First-principles data

Compound & Space group & Case & Theory & Remark & Result & lab value \\
\hline
Zr3AlN & Cmcm & - & rev-vdW-DF2 & - & density 6.03 g/cm³; energy above competing phases -36 meV/atom; states at Fermi level 0.62 per eV per atom & - \\
Cu3SeS5 & P2/m & - & r2SCAN+rVV10 & - & formation energy -0.2 eV per atom & - \\
SrWO4 & I4_1/amd & - & HSE06 & - & theoretical band gap 6.2 eV & - \\
CaC2 & C2/m & - & HSE06 & - & theoretical least direct gap 4.26 eV & - \\
FeCoPt2 & P4/mmm & - & r2SCAN & - & magnetic moment 1.5 μB per atom & - \\
cubic K2Sn2O3 & - & - & PBE & - & theoretical least direct gap 1.36 eV & - \\
KAuTe & P6_3/mmc & - & r2SCAN & - & density 6.43 g/cm³; energy above competing phases -53 meV/atom; states at Fermi level 0.02 per eV per atom & - \\
K2Zr(BO3)2 & R-3m & - & r2SCAN+rVV10 & - & shear modulus 40 GPa; Young's modulus 103 GPa & - \\
WNiB2 & Pnma & - & LDA & - & magnetic moment 0.0 μB per atom & - \\
CaLa2ZrO6 & P2_1/c & - & r2SCANh & - & theoretical band gap 5.8 eV & - \\
Cs3PdSb & Cmcm & - & r2SCAN+rVV10 & - & formation energy -0.4 eV per atom & - \\
Ag2GeS3 & Cc & - & r2SCAN & - & density 4.79 g/cm³; energy above competing phases 7 meV/atom; cohesive energy 3.37 eV/atom & Ag2GeS3 (orthorhombic, Cmc21): density = 4.82 g/cm³ (experimental) \\
Sm8Ag31In9 & R3m & - & r2SCAN & 4f moments left out & magnetic moment 0.0 μB per atom & - \\
CsKFe2S4 & C2 & - & r2SCAN & - & largest atomic moment 3.27 μB; magnetisation 0.00 T; lead of parallel spins over the best other order -589 meV per magnetic atom & - \\
Cu2ZnSiSe4 & Pc & - & r2SCAN & - & volume 21 Å³ per atom & - \\
NbReO6 & C2/m & no spin & r2SCAN & - & volume 16 Å³ per atom & - \\
chalcopyrite CuGaSe2 & - & - & HSE06 & - & volume 22 Å³ per atom & volume = 21.76 Å³/atom (293 K, diffraction) \\
MgTiN2 & I41/amd & no spin & r2SCAN & - & shear modulus 173 GPa; Young's modulus 415 GPa & - \\
ZnMnTc2O6 & R3 & - & r2SCAN & - & density 6.34 g/cm³; energy above competing phases 49 meV/atom; cohesive energy 5.11 eV/atom & - \\
Ba2CaTeO6 & Fm-3m & - & G0W0 with the Bethe-Salpeter equation (from r2SCAN) & - & theoretical optical gap by G0W0 and the Bethe-Salpeter equation 5.26 eV; energy of the lowest direct exciton by G0W0 and the Bethe-Salpeter equation 5.26 eV; theoretical binding energy of the exciton that the optical gap counts 0.70 eV & - \\
SrOs2O6 & Pmma & - & r2SCAN & - & theoretical band gap 0.5 eV & - \\
HoCu2Au4 & I4/mmm & - & r2SCAN & 4f moments left out & magnetic moment 0.0 μB per atom & - \\
Cs2NiMnCl6 & P4/mmm & - & r2SCAN+U+rVV10 & - & largest atomic moment 4.44 μB; magnetisation 0.00 T; lead of parallel spins over the best other order -77 meV per magnetic atom & - \\
CsRbHfO3 & P2_1/m & - & r2SCAN & - & theoretical band gap 4.5 eV & - \\
Ra2AcBiO6 & C2/m & - & HSE06 & - & theoretical band gap 3.4 eV & - \\
Pa2Ir2In & P4/mbm & - & r2SCAN & - & volume 21 Å³ per atom & - \\
KBaRuO4 & C2/m & - & r2SCAN & - & formation energy -1.9 eV per atom & - \\
LaTcRh2Ga2 & Cmmm & - & r2SCAN & - & formation energy -0.6 eV per atom & - \\
LiFe(SeO3)2 & I-42d & - & r2SCAN+U & - & largest atomic moment 4.02 μB; magnetisation 0.00 T; lead of parallel spins over the best other order -14 meV per magnetic atom & - \\
Na4MgNi3O8 & R-3m & - & r2SCAN & - & theoretical band gap 0.0 eV & - \\
Rb2NbCl4F2 & C2/m & - & r2SCAN+rVV10 & - & magnetic moment 0.0 μB per atom & - \\
LiMg5NiMnO8 & Immm & - & r2SCAN+rVV10 & - & formation energy -2.6 eV per atom & - \\